{"formula": "AgCuIn", "sg": "P3m1", "xc": "MACE-MPA-0 (machine-learned potential)", "mean atomic volume [Å³ per atom]": 17.6}
{"formula": "CoPt2Si6", "sg": "Immm", "xc": "PET-OMat-S (machine-learned potential)", "mean atomic volume [Å³ per atom]": 15.1}
{"formula": "ordered Cd0.2Zn0.8S", "sg": "R3m", "case": "(10-10) plane strained biaxially by +1.2%", "xc": "GGA-PBEsol", "mean atomic volume [Å³ per atom]": 20.5}
{"formula": "ordered In0.5Ga0.5Te", "sg": "R3m", "xc": "MACE-MPA-0+D3(BJ) (machine-learned potential)", "mean atomic volume [Å³ per atom]": 32.4}
{"formula": "LuNiAu12", "sg": "Fm-3c", "xc": "GGA-PBE", "mean atomic volume [Å³ per atom]": 19.4}
{"formula": "Sn4Si4C5Ge3", "sg": "Pm", "case": "(100) plane strained biaxially by -0.75%", "xc": "PET-OMat-S (machine-learned potential)", "mean atomic volume [Å³ per atom]": 17.2}
{"formula": "lanthanum hexaboride (LaB6)", "sg": "Pm-3m", "xc": "PET-MAD-S 1.6 (machine-learned potential)", "mean atomic volume [Å³ per atom]": 10.4, "lab value": "volume 10.26 Å³/atom (diffraction)"}
{"formula": "rock-salt tin monotelluride", "xc": "GGA-PBEsol", "mean atomic volume [Å³ per atom]": 31.1, "lab value": "volume 31.55 Å³/atom (diffraction)"}
{"formula": "Ni6MgAlC2", "sg": "P4/mmm", "case": "(001) plane strained biaxially by -1.5%", "xc": "GGA-PBE", "mean atomic volume [Å³ per atom]": 10.7}
{"formula": "MnFePd6", "sg": "P4/mmm", "case": "-1.5% biaxial strain in the (001) plane", "xc": "PET-OMat-S (machine-learned potential)", "mean atomic volume [Å³ per atom]": 14.7}
{"formula": "VFe5Co4", "sg": "P4/mmm", "xc": "PET-OMat-S (machine-learned potential)", "mean atomic volume [Å³ per atom]": 11.6}
{"formula": "DyCoGa", "sg": "Pnma", "xc": "GGA-PBE", "mean atomic volume [Å³ per atom]": 17.8}